First-principles data

formula, symmetry, system, experiment, theory, remark, result
CuZnVO4, Cmcm, -, -, r2SCAN+D3(BJ), doubtful, effective mass of electrons 4.60 mₑ
Al₂PdPtZr₂, P6̄m2, -, -, DFT-r2SCAN, -, compression modulus 142 GPa
Al₂B₃N₅, R3m, at a pressure of 5 GPa, -, DFT-r2SCAN, without LO-TO splitting, highest-frequency Γ mode without LO–TO splitting 1242 1/cm
AlLuY₂O₆, R3̄, -, -, DFT-r2SCAN, -, average volume per atom 12.1 A^3/atom
MgCaSr₂O₄, I4̄m2, -, -, PBEsol+D3(BJ), -, E_form -2.96 eV per atom
AlInBaTe₄, P4/nbm, -, -, PET-MAD-S 1.6 (machine-learned potential), -, E_form -1.06 eV per atom
Sn₃CdZnO₈, Cm, uniaxially strained by +1.5% along [010], -, DFT-HSE06, -, calculated bandgap 2.96 eV
In₂AgAsS₂, I4̄m2, at a pressure of 4 GPa, -, DFT (LDA), without LO-TO splitting, highest-frequency Γ mode without LO–TO splitting 321 1/cm
NaF₂H, P6₃/mmc, -, -, TM, -, calculated bandgap 6.79 eV
Mg2Cd4ZnTe7, R3m, -, -, PET-MAD-S 1.6+D3(BJ) (machine-learned potential), -, compression modulus 40 GPa
In₂NiPd, Fm3̄m, -, -, BEEF-vdW, without LO-TO splitting, highest-frequency Γ mode without LO–TO splitting 144 1/cm
SnFeNbLi, F4̄3m, -, -, PBEsol+DMFT, -, highest long-lived on-site d-electron moment in the paramagnetic (PM) phase 0.059 μ_B; largest instantaneous d-electron local moment 1.741 μ_B
matlockite-type BaFCl, P4/nmm, [001]–[110] shear strain: +3.6%, -, vdW-DF-cx, "doubtful: differences from other cells or methods may come from unequal k-meshes, smearings or other settings", minimum optical phonon frequency ω_min at the Γ point (imaginary modes negative) 82.08 1/cm
Ca3Pb6BiSb2, C2/m, on the lattice of Ca3In6BiSb2, -, DFT-r2SCAN, without LO-TO splitting, highest-frequency Γ mode without LO–TO splitting 191 1/cm
KNa4CuO2Se, P4/mmm, -, -, MACE-MPA-0+D3(BJ) (machine-learned potential), -, compression modulus 30 GPa
Mo₂ZrHf, Fm3̄m, -, -, DFT-HSE06, doubtful: it includes the strain energy of another functional's geometry, E_form 0.18 eV per atom
AgLaSrSe₃, C2/m, -, -, DFT-r2SCAN, -, effective mass of electrons 0.45 mₑ
Tl3BiTe4, I4/mmm, -, -, mBEEF, -, calculated bandgap 0.00 eV
ZnK₂GeCl₆, R3, -, -, DFT-HSE06, without LO-TO splitting, highest-frequency Γ mode without LO–TO splitting 344 1/cm
AlIn3N2PAs, Pm, -, -, DFT-HSE06, -, calculated bandgap 0.00 eV
AlNiRuMn, F4̄3m, -, -, DFT-HSE06, -, minimum optical phonon frequency ω_min at the Γ point (imaginary modes negative) 207.8 1/cm
BaCuSn2, R-3m, -, -, DFT-r2SCAN, -, electrical resistivity at 300 K 25.1 micro-ohm cm
SrSnHgO2Cl2, Cm, -, -, DFT-r2SCAN, -, lattice parameter a 11.82 Å; b 3.842 Å; c-axis length 7.874 Å; D_calc 5.609 g/cm3; mean NN distance 2.393 Å; β angle of the conventional unit cell 122.4 deg
Sn₅Si₃C₂, R3m, -, -, HSE03, -, electronic density of states near the Fermi level (within about 0.2 eV) 0.423 states/eV per atom
MgCd₂SeTe₂, Imm2, -, -, DFT-r2SCAN, -, D_calc 5.004 g/cm3; mean NN distance 2.723 Å; lattice parameter a 4.520 Å; b 4.532 Å; c-axis length 18.90 Å; avg. NN distance at the Mg site (4 neighbors) 2.695 Å
ZnCuAuPt, Pmmm, -, -, DFT-PBEsol, -, electrical resistivity at 300 K 5.0 micro-ohm cm
SnOsNbLi, F4̄3m, -, -, mBEEF, -, average volume per atom 15.4 A^3/atom
Cd₃ZnAu₄La₂, C222, -, -, r2SCAN+D3(BJ)-ATM, -, electronic density of states near the Fermi level (within about 0.4 eV) 0.495 states/eV per atom; LaAu₂Zn₂–LaAu₂Cd₂ mixing energy (I4/mmm endmembers as reference) 8.536 meV/atom
L10 PtCo, P4/mmm, uniaxially strained by +2.4% along [110], unstrained PtCo (P4/mmm): volume 13.34 Å³/atom (diffraction), MEAM (force field), -, average volume per atom 13.6 A^3/atom
Al₂BAs₃, P3m1, (0001) in-plane biaxial strain of +1%, -, MACE-MPA-0 (machine-learned potential), -, average volume per atom 20.8 A^3/atom
AlInMgO₄, R3m, uniaxially strained by +1% along [0001], -, MACE-MPA-0 (machine-learned potential), -, average volume per atom 11.6 A^3/atom
ZnPdCuMg, F4̄3m, -, -, MACE-MPA-0 (machine-learned potential), without LO-TO splitting, highest-frequency Γ mode without LO–TO splitting 259 1/cm